Computed values

With r2SCAN, we obtain for tetragonal Rb3CmF8 (I4/mmm, #139) a V/N of 19.1 Å3/atom. Calculations on HfPd3Al2 (P-3m1) with r2SCAN yield a V/N of 15.6 Å3/atom. With r2SCAN, we obtain for tetragonal Mn1 Nb1 Si2 Y2 (P-4m2, #115) a V/N of 20.1 Å3/atom. Calculations on tetragonal O3 Sr1 Zr1 (P4/mbm, #127) with r2SCAN yield a V/N of 14.0 Å3/atom. Experiment gives O3 Sr1 Zr1 (Pnma) a volume of 13.79 Å³/atom (diffraction). Calculations on tetragonal Ba4 Fe3 Mo1 O12 (P4/mmm, #123) with r2SCAN+U yield a V/N of 13.0 Å3/atom. With r2SCAN, we obtain for monoclinic Ge2 In1 Pt2 (C2/m, #12) a V/N of 18.6 Å3/atom. With r2SCAN, we obtain for rhombohedral Am1 As2 Li4 (R-3m, #166) a V/N of 18.3 Å3/atom. Calculations on C15 Laves phase CeMg2 with r2SCAN yield a V/N of 27.6 Å3/atom. Calculations on orthorhombic La1 Sb2 Sn2 (Cmcm, #63) with r2SCAN+rVV10 yield a V/N of 29.6 Å3/atom. With r2SCAN, we obtain for orthorhombic Ca1 Cu1 S2 Te1 Y1 (Cmcm, #63) a V/N of 24.5 Å3/atom. With r2SCAN, we obtain for hexagonal Fe1 Lu6 Sb2 (P-62m, #189) a V/N of 25.1 Å3/atom. Experimentally, it has a volume of 24.87 Å³/atom (diffraction). With r2SCAN, we obtain for rhombohedral N8 Na4 Pa1 U3 (R-3m, #166) a V/N of 15.2 Å3/atom. With r2SCAN+rVV10, we obtain for monoclinic C10H21NO7 (P21, #4) a V/N of 7.9 Å3/atom. With r2SCAN, we obtain for tetragonal Ba1 Cu2 Ge2 (P4/nmm, #129) a V/N of 20.0 Å3/atom. Calculations on monoclinic Mg1 Sr1 Zn11 (C2/m, #12) with r2SCAN yield a V/N of 16.5 Å3/atom. Calculations on hexagonal C1 Hf2 Pb1 (P63/mmc, #194) with r2SCAN yield a V/N of 17.9 Å3/atom. With r2SCAN, we obtain for tetragonal Ba3 Cu2 Zn1 (P4/mmm, #123) a V/N of 31.4 Å3/atom. With r2SCAN+rVV10, we obtain for K2CdZnAs2 (Ibam) a V/N of 25.3 Å3/atom. With r2SCAN+rVV10, we obtain for tetragonal Ce1 I2 La1 O2 (P4mm, #99) a V/N of 25.9 Å3/atom. Calculations on AcFePuO6 (P312) with r2SCAN+U yield a V/N of 15.1 Å3/atom. Calculations on monoclinic Co1 Cr3 Te8 (C2/m, #12) with r2SCAN+rVV10 yield a V/N of 25.2 Å3/atom. Calculations on cubic C1 La3 Tl1 (Pm-3m, #221) with r2SCAN yield a V/N of 28.8 Å3/atom. With r2SCAN, we obtain for tetragonal Au1 Ba1 P1 Rh1 (P4/nmm, #129) a V/N of 22.6 Å3/atom. Calculations on tetragonal La2 N2 Sb3 Y4 (I4/mmm, #139) with r2SCAN+rVV10 yield a V/N of 25.5 Å3/atom. Calculations on monoclinic Rh1 Sb1 Sr4 (C2/c, #15) with r2SCAN yield a V/N of 36.4 Å3/atom. With r2SCAN, we obtain for hexagonal Al3 Fe1 La3 Si2 (P-62m, #189) a V/N of 22.1 Å3/atom. Calculations on Y4Mg3Rh (P4/mmm) with r2SCAN yield a V/N of 25.5 Å3/atom. Calculations on Sc6Rh5Al (Immm) with r2SCAN yield a V/N of 17.0 Å3/atom. Calculations on orthorhombic K5 La1 O4 (Immm, #71) with r2SCAN yield a V/N of 21.1 Å3/atom. With r2SCAN+rVV10, we obtain for Cs2PbBr2Cl4 (I4/mmm) a V/N of 32.5 Å3/atom. Calculations on Cu6Au5Ge (Immm) with r2SCAN yield a V/N of 14.4 Å3/atom. Calculations on YFeGa2 (Cmmm) with r2SCAN yield a V/N of 18.7 Å3/atom.